Calculated properties

When the hexagonal ZrZn$_{3}$(0001) surface in P6$_{3}$/mmc, #194 (slab: large) is calculated with RPBE, the H adsorption energy (RPBE) is -0.34 eV. We ran r²SCAN+rVV10 on Ti2AsPo2 in R-3m and found that its B$_{0}$ is 45 GPa. When Zn16PO15 in Cm is calculated with B3LYP, the formation enthalpy is -1.50 eV atom⁻¹. When trigonal BaCoO$_{2}$ in P3$_{1}$21, #152 is calculated with r2SCAN, the atomic volume is 16.6 Å3/atom. Experimentally, it has a volume of 16.62 Å³/atom (diffraction).